DFT results

GaInCd2Ge2N6 in No. 33 by r2SCAN → V/N 13.2 Å^3/atom
Ga2Ag4Mg5 in No. 55 by r2SCAN → V/N 18.2 Å^3/atom
Mn5Si3-type Zr5Si3 in No. 193 by r2SCAN → V/N 19.3 Å^3/atom [observed: volume 18.71 Å³/atom (diffraction)]
RhMnP in No. 189 by r2SCAN → V/N 13.4 Å^3/atom
Be16Mg7N15 in No. 12 by r2SCAN → V/N 7.6 Å^3/atom
Fe9Zn in P4/mmm by r2SCAN → V/N 11.9 Å^3/atom
Zn2TiO4 in I-42d by r²SCAN+rVV10 → V/N 12.4 Å^3/atom [observed: Zn2TiO4 (P4322): volume 10.81 Å³/atom (diffraction)]
Hf4CaN6 in No. 10 by r2SCAN → V/N 13.7 Å^3/atom